* MnFeNi2 in P4/mmm, -2% isotropic strain within the (001) plane: RPBE cell volume per atom 11.6 Å³/atom
* Sr2HfMnO6 in P4/mmm, -1% uniaxial strain along [001]: DFT (PBE) (remark: not the ground state) cell volume per atom 12.8 Å³/atom
* Sc2PbS4 in Pnma, +2.4% isotropic strain within the (001) plane: DFT (PBEsol) cell volume per atom 21.5 Å³/atom; vs expt.: unstrained Sc2PbS4 (Pnma): volume = 21.40 Å³/atom (diffraction)
* ordered WS0.5Se1.5 in P-6m2: GFN1-xTB (tight binding) cell volume per atom 18.3 Å³/atom